Compound	Space group	System	expt.	Method	Remark	Result
tetragonal Ag3 In1 Mg4	P4/mmm, tetragonal	neutral missing indium atom (V_In), calculated in a cell of 64 atoms	-	PBEsol	-	DOS within ~0.4 eV of EF 0.274 states/eV per atom
orthorhombic Fe1 Mn3 Ni6 Pt2	Pmm2, orthorhombic	neutral manganese on the nickel site (Mn_Ni) (site 3 of 3), relative to the pure elements, supercell of 24 atoms	-	r2SCAN	doubtful	E_form 0.34 eV
monoclinic Au1 Sb3 Se3	P2_1/m, monoclinic	bismuth substitutional on antimony (Bi_Sb) (next to 2 Au and 3 Se), site fraction 1/12	-	HISS	-	DOS within ~0.4 eV of EF 0.267 states/eV per atom
monoclinic Hf1 Nb2 Sn1(010) surface	P2_1/m, monoclinic	7.2-Å-thick slab	-	PET-OMAD-S (machine-learned potential)	doubtful	surface energy 2.00 J m⁻²
tetragonal Cu2 Ni1 Rh1(100) surface	I-4m2, tetragonal	5.5-Å-thick slab	-	r2SCAN	doubtful	surface energy 2.12 J m⁻²
perovskite LaZrNO2	-	-	band gap 2.8 eV	r2SCAN+D3(BJ)	-	calculated largest Eg near the Fermi energy 2.051 eV; calculated highest occupied to lowest unoccupied eigenvalue gap 2.051 eV
tetragonal Ag1 La2 Sr1	P4mm, tetragonal	neutral missing strontium atom (V_Sr), relative to the pure elements, supercell of 32 atoms	-	r2SCAN+SOC	-	E_form 1.18 eV
monoclinic Mg1 S3 Te4 Zn6	Cm, monoclinic	arsenic substitutional on tellurium (As_Te) (site 3 of 4), site fraction 1/12	-	r2SCAN	-	lattice parameter a 18.03 Å; lattice parameter b 4.072 Å; cell length c 10.13 Å; average of the 4 shortest interatomic distances from the doping site 2.404 Å; per-atom volume change ΔV/V0 -1.301 %